DFT results

1. SrB6 (strontium boride) (Pm-3m, no. 221): PBEsol+D3 (remark: doubtful: it includes the strain energy of another functional's geometry) E_f -0.46 eV per atom; vs experiment: formation enthalpy = -50.4 kcal/mol, or -0.312 eV/atom (298 K)
2. HfVS4 (C2/m, no. 12): r2SCAN+D3(BJ) (remark: doubtful: it includes the strain energy of another functional's geometry) E_f -1.42 eV per atom
3. TlInSe2 (thallium indium selenide) (I4/mcm, no. 140): r2SCAN+rVV10 (remark: doubtful: it includes the strain energy of another functional's geometry) E_f -0.64 eV per atom
4. MgHg3Ge2Se8 (C2): WC (remark: doubtful: it includes the strain energy of another functional's geometry) E_f -0.36 eV per atom
5. ordered W0.5Mo0.5S2 (C2/m, no. 12): DFT-LDA (remark: doubtful: it includes the strain energy of another functional's geometry) E_f -1.06 eV per atom
6. SrSnO3 (Imma): DFT (PBEsol) E_f -2.33 eV per atom
7. PbSO3 (P21/m): DFT (PBEsol) E_f -1.36 eV per atom; vs experiment: PbSO3 (phase not stated): formation enthalpy = -669.9 kJ/mol (298 K)
8. ordered In0.5Ga0.5Se (P3m1, no. 156), 2D slab, 1 layer: PET-OMat-S+D3(BJ) (machine-learned potential) E_f -0.44 eV per atom
9. Co2Ta5NbS12 (P321, no. 150): DFT (PBEsol) E_f -1.11 eV per atom
10. SrLaGe4 (P6/mmm, no. 191): PET-OMat-S (machine-learned potential) E_f -0.55 eV per atom
11. Al6Te3Se2S, 2D slab: LAK (remark: doubtful: it includes the strain energy of another functional's geometry) E_f -0.57 eV per atom
12. Al5GaN4As2 (P31m): DFT-LDA E_f -0.83 eV per atom
13. HfTiO4 (I41md): optB88-vdW (remark: doubtful: it includes the strain energy of another functional's geometry) E_f -3.59 eV per atom; vs experiment: HfTiO4 (orthorhombic alpha-PbO2 type, disordered, Pbcn): formation enthalpy = -2034 kJ/mol (powder, 298 K, oxide-melt solution calorimetry with tabulated oxide enthalpies)
14. InGaAlN3 (P21): PET-OMat-S (machine-learned potential) E_f -0.64 eV per atom
15. ZrSnGe2O8 (C222): r2SCAN meta-GGA (remark: doubtful: it includes the strain energy of another functional's geometry) E_f -2.17 eV per atom
16. BiSbSeTe2 (P2/m, no. 10), 2D slab, 1 layer: SevenNet-l3i5 (machine-learned potential) (remark: doubtful: it includes the strain energy of another functional's geometry) E_f -0.25 eV per atom
17. SiO2 (Pna21): MACE-MPA-0 (machine-learned potential) E_f -2.98 eV per atom; vs experiment: SiO2 (alpha, P3121): formation enthalpy = -910.94 kJ/mol (298 K)
18. La3BiSc2Al2O12 (P-4, no. 81): PW91 (remark: doubtful: it includes the strain energy of another functional's geometry) E_f -3.20 eV per atom
19. tetragonal hafnium dioxide: revPBE (remark: doubtful: it includes the strain energy of another functional's geometry) E_f -3.30 eV per atom; vs experiment: HfO2 (phase not stated): formation enthalpy = -1110 kJ/mol
20. Ba2ZrSnO6 (P4/mmm, no. 123): DFT (PBEsol) E_f -2.90 eV per atom
21. ordered Ga0.5Al0.5N (P3m1, no. 156): PET-MAD-S 1.6 (machine-learned potential) E_f -1.16 eV per atom
22. Bi2Sb2S3Se3 (Cm, no. 8): DFT-LDA E_f -0.27 eV per atom
23. AlB3N3P (Cm, no. 8): DFT (PBEsol) E_f -0.71 eV per atom
24. PbZnSSe (P63mc, no. 186): r2SCAN meta-GGA E_f -0.67 eV per atom